Simulation summary

We ran r2SCAN on K2SnI6 [Fm-3m, no. 225] and found that its ΔH_f is -1.11 eV atom⁻¹.

When CuAlF4 [P-43m, no. 215] (at 4 GPa) is calculated with mBJ, the theoretical E_g is 1.77 eV.

When AlInGa2PSb3 [P1, no. 1] (P1 order with 83% unlike pairs) is calculated with PET-MAD-S 1.6 (machine-learned potential), the Hill-averaged shear modulus G_H is 27.71 GPa, the Young's modulus E in the Hill approximation is 70.42 GPa, the frequency of the highest optical mode at Γ in the computed cell is 368.5 cm^-1, the configurational energy (Pm ordering taken as zero) is -3.481 meV per atom, the Poisson's ratio (Hill) is 0.271 and the empirically predicted hardness H_V is 4.184 GPa.

We ran PBEsol on ZnNi3S4 [P-43m, no. 215] and found that its lattice parameter along the a axis is 5.015 Å, its density is 4.867 g/cm3 and its nearest-neighbor distance averaged over all atoms is 2.236 Å.

We ran LDA on C8H10ClNO [P-1, no. 2] (remark: doubtful: it includes the strain energy of another functional's geometry) and found that its ΔH_f is -0.33 eV atom⁻¹.

When gallium(III) selenide [P6_1, no. 169] is calculated with r2SCAN, the atomic volume is 25.3 Å³/atom. In experiments on Ga2Se3 (Cc), the volume is 24.56 Å³/atom (diffraction).

We ran PBEsol on Sn3Te2Se [R32, no. 155] and found that its second-order elastic constant C33 is 119.7 GPa, its second-order elastic constant C44 is 19.19 GPa, its Poisson's ratio (Hill) is 0.350, its longitudinal acoustic velocity (polycrystalline average) is 3.104 km s⁻¹, its transverse sound velocity v_t of the polycrystalline aggregate is 1.490 km s⁻¹ and its Debye characteristic temperature from elastic data is 162.1 K.

When Zr6SiAs2 [P-62m] (on the lattice of Zr6SiSb2) is calculated with PBEsol, the density of states within about 0.2 eV of the Fermi energy is 0.441 states/eV per atom, the Hill-averaged shear modulus G_H is 58.34 GPa, the Young's modulus E in the Hill approximation is 144.6 GPa, the second-order elastic constant C11 is 169.2 GPa, the second-order elastic constant C12 is 62.16 GPa and the second-order elastic constant C13 is 51.65 GPa.

When HfNbZn6 [P4/mmm, no. 123] is calculated with r2SCAN+rVV10, the atomic volume is 15.2 Å³/atom.

When Ce2CuRuSi2 [P-4m2, no. 115] is calculated with PBEsol+SOC (remark: doubtful: the run may have ended in a false, metastable or unconverged electronic or spin state), the density of states within about 0.2 eV of the Fermi energy is 2.171 states/eV per atom, the maximum site-projected spin moment is 0.475 μB and the largest magnitude of the atomic orbital moment μ_L is 0.263 μB.

We ran AK13 on Zn2Sb2O7 [C2/m, no. 12] and found that its harmonic average of the effective mass of holes over crystal directions is 3.198 m₀.

We ran PBEsol0 on In2Al5Sb6As [R3m, no. 160] and found that its theoretical E_g is 1.28 eV.